In the lab, MnPd (P4/mmm) shows a volume of 14.84 Å³/atom (diffraction). L10 MnPd was studied in WC, where its volume equals 14.1 Å³/atom.